Computed values

With DFT (PBE), we obtain for hexagonal ScNi₆AsP₃ (P6̄m2, No. 187) (+2.4% uniaxial strain along [0001], other dimensions held) a DOS near EF (about ±0.4 eV) of 0.579 states/eV per atom, a strain energy per atom of 5.067 meV per atom and a longitudinal stress in uniaxial tension (+) or compression (−) of 5.555 GPa.

Calculations on tetragonal CaCdSn₂ (P4/mmm, No. 123) (+2.4% biaxial strain in the (001) plane) with RPBE yield a DOS near EF (about ±0.2 eV) of 0.416 states/eV per atom.

Calculations on monoclinic Zn₂SO₄ (P2/c, No. 13) (-1.5% biaxial strain in the (001) plane) with DFT-LDA yield a volume per atom of 13.1 Å³ per atom.

Calculations on D019 V3Sn (P63/mmc) (at 4 GPa) with MS2 yield a DOS near EF (about ±0.2 eV) of 1.093 states/eV per atom.

Calculations on orthorhombic Mn₅Ga₃Pb₂ (Cmcm, No. 63) with DFT (PBE) yield a heat of formation of 0.21 eV per atom.

With DFT (PBE), we obtain for orthorhombic Re₃B (Cmcm, No. 63) (+2% uniaxial strain along [010]) a lattice constant a of 2.887 angstrom, a b lattice parameter of 9.583 angstrom, a lattice parameter c of 7.290 angstrom, a mass per unit volume of 18.75 g/cm3, an average nearest-neighbor distance of 2.247 angstrom and a minimum first-shell distance around Re of 2.233 angstrom. In the lab, Re3B (Cmcm) shows a = 2.89, b = 9.313, c = 7.258 Å (diffraction, on the paper's own axes). In the lab, unstrained Re3B (orthorhombic, Cmcm) shows a density of 19.36 g/cm³ (theoretical density).

With HSE06@PBE, we obtain for a sheet of Hf4ZrS10 an EA of 4.77 eV.

With DFT (PBE), we obtain for tetragonal Pb₂SeTe (P4/mmm, No. 123) (+0.75% uniaxial strain along [110]) a lattice constant a of 4.548 angstrom, a lattice parameter c of 6.404 angstrom, a mass per unit volume of 7.785 g/cm3, an average nearest-neighbor distance of 3.202 angstrom, a minimum first-shell distance around Se of 3.202 angstrom and a maximum first-shell Se–neighbour separation r_max of 3.229 angstrom.